DFT results

compound, symmetry, case, method, remark, volume [Å³ per atom], experiment
PtNiGeSi, Pm, -, BLYP, -, 15.7, -
Pt2Si, #139, -, SCAN+rVV10, -, 14.9, volume 15.49 Å³/atom (diffraction)
MgS2Se2Zn3, #160, -, MACE-MPA-0 (machine-learned potential), -, 22.8, -
Ag2LiPt5, #139, under biaxial strain of +1.5% in the (001) plane, PET-MAD-S 1.6 (machine-learned potential), -, 15.5, -
Mg2Pb2SSe3, #99, -, DFT (r2SCAN), -, 24.8, -
Cl6W, #148, P = 4.5 GPa, r2SCAN+rVV10, -, 21.1, Cl6W (R-3) at ambient pressure: volume 25.50 Å³/atom (diffraction)
CCu3S4, #121, -, PET-OMat-S (machine-learned potential), -, 15.6, -
Ge2U, #65, -, DFT (PBEsol), -, 19.2, -
NaMnPO5, P-1, -, PET-OMat-S (machine-learned potential), -, 10.9, -
H2Hg2O3, P-3m1, -, rev-vdW-DF2, -, 12.2, -
ordered Sr0.2Ca0.8Ag, #123, under biaxial strain of -0.5% in the (001) plane, DFT (r2SCAN), -, 25.8, -
InS, #58, +1.5% uniaxial deformation along [001], hybrid DFT (HSE06), -, 25.6, unstrained InS (Pnnm): volume 23.29 Å³/atom (diffraction)
ScAgGa, P-6m2, -, OFR2, -, 17.9, -
CaNa3Te4Y, #215, -, PET-OMat-S (machine-learned potential), -, 38.9, -
CaGeO7SiZr, #1, under biaxial strain of -1.6% in the (001) plane, DFT (r2SCAN), -, 12.8, -
HfO8Ti2V, #21, under biaxial strain of +1.6% in the (100) plane, DFT (PBEsol), -, 11.9, -
hexagonal Re2U, -, +1% uniaxial deformation along [0001], DFT (PBEsol), -, 17.6, unstrained Re2U (P63/mmc): volume 18.24 Å³/atom (diffraction)
AlGaIn2Sc8, #44, under biaxial strain of +4.5% in the (100) plane, DFT (PBEsol), -, 22.4, -
LaO6Pb2Ta, #87, -, DFT (r2SCAN), -, 15.4, -
body-centered cubic La, -, -, PET-OMat-S (machine-learned potential), -, 38.5, La (Fm-3m): volume 37.13 Å³/atom (diffraction)
AlGaLa4Ru4, #5, -, DFT (r2SCAN), -, 22.2, -
CO2, #136, initialized in the P41212 phase, HSE06+D3, doubtful: two programs disagree under rVV10, 15.1, "CO2 (Pa-3): volume 14.82 Å³/atom (150 K, diffraction)"
TiIr, P4/mmm, -2.4% uniaxial strain along [001], OFR2, -, 14.6, unstrained TiIr (P4/mmm): volume 15.21 Å³/atom (diffraction)
Fe5Si, #189, -, OFR2, -, 10.3, -